formula  symmetry  theory  computed band gap [eV]  lab value
Zn2GeS4  I-42m  G0W0 with spin-orbit coupling  4.01  -
ilmenite-type lithium metatantalate  -  PBE0  6.93  LiTaO3 (R3c): optical gap 4.64 eV (single crystal, optical absorption)
Na2MgH4  No. 139  hybrid DFT (HSE06)  4.53  -
GaAlF6  No. 155  hybrid DFT (HSE06)  8.67  -
La2HfO5  No. 62  hybrid DFT (HSE06)  5.57  -
La2Bi4O9  No. 5  DFT (r2SCAN)  1.98  -
Sr2YbMgSi2O8  No. 14  hybrid DFT (HSE06)  2.85  -
BeB2O4  No. 2  hybrid DFT (HSE06)  9.45  -